compound & space group & system & functional & remark & result & expt. \\
\hline
CsAlSb$_4$ & Pnma & temperature: 300 & Boltzmann equation in r²SCAN+rVV10 & - & r2SCAN BTE lattice thermal conductivity at 300 K, averaged over x, y and z 1.59 W m-1 K-1; r2SCAN BTE phonon thermal conductivity κ$_{ph}$ in the direction of poorest heat conduction at 300 K 0.74 W m-1 K-1; ratio of largest to smallest principal lattice thermal conductivity at 300 K from the phonon Boltzmann equation at the r²SCAN level 4.39; average frequency-normalised phonon linewidth at 300 K (Boltzmann transport, r2SCAN) 0.97 %; proportion of κ$_L$ due to wave-like phonon tunnelling at 300 K (Boltzmann equation, r2SCAN) 4.61 % & - \\
Ga4GeSe4 & I-4 & - & r²SCANh & - & calculated minimum direct band gap 2.22 eV; calculated E$_{gap}$ with SO coupling 2.10 eV; density 5.04 g cm⁻³; formation energy with respect to competing phases 21 meV atom⁻¹ & - \\
Zn$_3$Te$_2$Se & Cc & - & r²SCAN+rVV10 & - & volume 26 Å³ per atom & - \\
Rb$_2$NaIn$_3$Te$_6$ & Ibam & gap: own, wavelength: 248, period: 100, width: 30, height: 150 & Meep, on r²SCAN+rVV10 & - & extinction ratio of the wire grid at 248 nm 41.1 dB; wire-grid transmission for the passed polarisation at 248 nm 42 % & - \\
NbNOF6 & P-1 & - & r²SCANh & - & volume 14 Å³ per atom & - \\
HP-bismuth sesquioxide & P31c & - & r²SCANh & - & optical permittivity ε$_{opt}$ 5.97; minimum optical phonon frequency at q = 0 -25 cm-1; max. Gamma-point phonon frequency (incl. LO/TO splitting) 630 cm-1 & - \\
Al$_5$C$_3$N & P6$_3$/mmc & - & r2SCAN meta-GGA & - & lattice thermal conductivity along the a axis at 300 K from the Boltzmann transport equation with r2SCAN 16.07 W m-1 K-1; κ$_L$ along b at 300 K (r2SCAN, phonon BTE) 16.07 W m-1 K-1; c-axis phonon thermal conductivity κ$_{ph}$ at T = 300 K (Boltzmann transport equation, r²SCAN meta-GGA) 15.15 W m-1 K-1; MFP below which phonons contribute 50% of κ$_{lat}$ at 300 K (r²SCAN, BTE) 21.0 nm; direction-averaged phonon thermal conductivity of the isotopically pure crystal at 300 K from the Boltzmann transport equation with r2SCAN 15.81 W m-1 K-1; four-phonon (4ph) share of scattering among the phonons responsible for heat transport at 300 K from the Peierls–Boltzmann equation in r2SCAN 7.8 % & - \\
La$_2$AcRhO$_7$ & Cmcm & - & r2SCAN meta-GGA & - & volume 15 Å³ per atom & - \\
CuO & Pbam & - & r²SCAN+U & - & formation energy -0.8 eV per atom & CuO (C2/c): formation enthalpy -157 kJ/mol (298 K) \\
magnesium scandium sulfide & Fd-3m & - & r2SCAN meta-GGA & - & volume 22 Å³ per atom & volume 21.43 Å³/atom (diffraction) \\
manganese(II) metavanadate & P4$_2$/mnm & - & r²SCANh & - & calculated minimum direct band gap 1.12 eV; density 4.91 g cm⁻³; formation energy with respect to competing phases 44 meV atom⁻¹ & MnV2O6 (C2/m): smallest direct gap 1.44 eV (powder, diffuse reflectance) \\
Ca$_2$OCl$_2$ & Ibam & - & r2SCAN meta-GGA & - & formation energy -2.9 eV per atom & - \\
CaGa$_2$N$_2$ & P-6m2 & (21-30) slab & r2SCAN meta-GGA & may be polar & E$_{surf}$ 1.4 J/m^2 & - \\
SiB$_4$As$_3$ & P-43m & (221) slab & r²SCAN+rVV10 & - & E$_{surf}$ 1.8 J/m^2 & - \\
Cu2V2Te3 & P63/mmc & - & r2SCAN meta-GGA & - & modulus of elasticity in shear 30 GPa; E-modulus 78 GPa & - \\
LiCuSi & P6$_3$/mmc & - & r2SCAN meta-GGA & - & modulus of elasticity in shear 45 GPa; E-modulus 114 GPa & - \\